Simulation summary

PET-OMat-S (machine-learned potential) gives α-WO3 [P4/nmm, No. 129] ([001]–[110] shear strain: +3%) (remark: without LO-TO splitting) a highest optical phonon frequency at Γ of 983 cm⁻¹.
DFT-PBEsol predicts that RbK2CuSe2 [I4/mmm] (remark: without LO-TO splitting) has a highest optical phonon frequency at Γ of 337 cm⁻¹.
PET-OMat-S (machine-learned potential) predicts that In4P3Sb [I-42m, No. 121] (remark: without LO-TO splitting) has a highest optical phonon frequency at Γ of 302 cm⁻¹.
vdW-DF-cx predicts that K2CuIrH6 [P-3m1, No. 164] (+1% biaxial strain in (0001), no Poisson relaxation) (remark: without LO-TO splitting) has a highest optical phonon frequency at Γ of 1931 cm⁻¹.
DFT (r2SCAN) predicts that In3Al2P5 [I-4m2, No. 119] (biaxial ε_∥ = +2%, (001) plane) (remark: without LO-TO splitting) has a highest optical phonon frequency at Γ of 415 cm⁻¹.
r2SCAN+D3(BJ) gives Li2RhO2F [P-3m1, No. 164] (remark: without LO-TO splitting) a highest optical phonon frequency at Γ of 604 cm⁻¹.
PET-OMat-S (machine-learned potential) gives Ba2CoAuN [P4/mmm] (at 4.5 GPa) (remark: without LO-TO splitting) a highest optical phonon frequency at Γ of 791 cm⁻¹.
DFT (r2SCAN) predicts that Fe2NiGa [F-43m, No. 216] (lattice parameters set to Fe2NiSi values) (remark: without LO-TO splitting) has a highest optical phonon frequency at Γ of 300 cm⁻¹.
hybrid DFT (HSE06) predicts that Mg2PbSiP4 [I-4, No. 82] (remark: without LO-TO splitting) has a highest optical phonon frequency at Γ of 470 cm⁻¹.
DFT (r2SCAN) gives In5AlN6 [P-4m2, No. 115] (remark: without LO-TO splitting) a highest optical phonon frequency at Γ of 658 cm⁻¹.
hybrid DFT (HSE06) gives InGaAl2Sb2As2 [Cm] (+2.4% uniaxial strain along [010]) (remark: without LO-TO splitting) a highest optical phonon frequency at Γ of 339 cm⁻¹.
DFT-PBEsol predicts that Au2MgZn [P4/mmm, No. 123] (lattice parameters set to Au2AgZn values) (remark: without LO-TO splitting) has a highest optical phonon frequency at Γ of 246 cm⁻¹.
rVV10 predicts that GaSb3Se4Te2 [R3m, No. 160] (biaxial ε_∥ = +0.8%, (0001) plane) (remark: without LO-TO splitting) has a highest optical phonon frequency at Γ of 181 cm⁻¹.
DFT (r2SCAN) predicts that SnS2 [Fd-3m, No. 227] ([001]–[110] shear strain: +5.4%) (remark: without LO-TO splitting) has a highest optical phonon frequency at Γ of 329 cm⁻¹. When unstrained SnS2 (P-3m1) is measured, the highest zone-centre phonon is 339 cm⁻¹ (single crystal, room-temperature far-infrared reflectivity).
rVV10 predicts that RbH2I [Pmmn, No. 59] (remark: without LO-TO splitting) has a highest optical phonon frequency at Γ of 4204 cm⁻¹.
PET-OMAD-S (machine-learned potential) gives Pb4S2SeTe [Cm, No. 8] (remark: without LO-TO splitting) a highest optical phonon frequency at Γ of 190 cm⁻¹.
DFT (r2SCAN) predicts that Rb2Li2SnO4 [C2/m, No. 12] (remark: without LO-TO splitting) has a highest optical phonon frequency at Γ of 648 cm⁻¹.
rev-vdW-DF2 gives rocksalt ZrC (-2% [111] uniaxial strain) (remark: without LO-TO splitting) a highest optical phonon frequency at Γ of 443 cm⁻¹. When unstrained ZrC (Fm-3m) is measured, the zone-centre TO phonon is 13 THz (zone-centre optical mode, TO and LO not distinguished).
DFT-PBEsol predicts that TiRu3RhAl3 [Amm2, No. 38] (remark: without LO-TO splitting) has a highest optical phonon frequency at Γ of 355 cm⁻¹.
PET-OMat-S (machine-learned potential) predicts that Ti4RhPd [P4/mmm, No. 123] (biaxial ε_∥ = -3%, (001) plane) (remark: without LO-TO splitting) has a highest optical phonon frequency at Γ of 320 cm⁻¹.
DFT-PBEsol predicts that InGa2As3 [C222] (remark: without LO-TO splitting) has a highest optical phonon frequency at Γ of 251 cm⁻¹.
SevenNet-0 (machine-learned potential) predicts that Ca3AsFBr2 [P4/mmm, No. 123] (remark: without LO-TO splitting) has a highest optical phonon frequency at Γ of 251 cm⁻¹.
AM05 predicts that BaAuPb3 [I4mm, No. 107] (remark: without LO-TO splitting) has a highest optical phonon frequency at Γ of 130 cm⁻¹.
DFT-PBEsol predicts that V5Si [Cmmm] (at 3 GPa) (remark: without LO-TO splitting) has a highest optical phonon frequency at Γ of 403 cm⁻¹.
DFT (r2SCAN) gives LaMo2Si2C [P4/mmm, No. 123] (+0.8% [110] uniaxial strain) (remark: without LO-TO splitting) a highest optical phonon frequency at Γ of 504 cm⁻¹.
hybrid DFT (HSE06) gives Mo3Rh [Immm, No. 71] (remark: without LO-TO splitting) a highest optical phonon frequency at Γ of 234 cm⁻¹.
DFT-PBEsol predicts that LuZr2N3 [P-3m1] (remark: without LO-TO splitting) has a highest optical phonon frequency at Γ of 526 cm⁻¹.
PET-OMAD-S (machine-learned potential) predicts that RhIrAl2 [Fm-3m, No. 225] (remark: without LO-TO splitting) has a highest optical phonon frequency at Γ of 337 cm⁻¹.
DFT-PBEsol gives R-phase BiFeO3 (biaxial ε_∥ = -2%, (10-10) plane) (remark: without LO-TO splitting) a highest optical phonon frequency at Γ of 572 cm⁻¹. Measurements on unstrained BiFeO3 (R3c) find a highest zone-centre phonon of 598.84 cm⁻¹ (E mode, highest Raman-active mode).
DFT (r2SCAN) predicts that InAlSb2 [R3m, No. 160] (+0.8% [11-20] uniaxial strain) (remark: without LO-TO splitting) has a highest optical phonon frequency at Γ of 319 cm⁻¹.
hybrid DFT (HSE06) gives Ta5Cu [Cmmm] (remark: without LO-TO splitting) a highest optical phonon frequency at Γ of 189 cm⁻¹.
PET-OMAD-S (machine-learned potential) gives Cs2LiInF6 [P-3m1, No. 164] ([11-20]–[0001] shear strain: +0.75%) (remark: without LO-TO splitting) a highest optical phonon frequency at Γ of 503 cm⁻¹.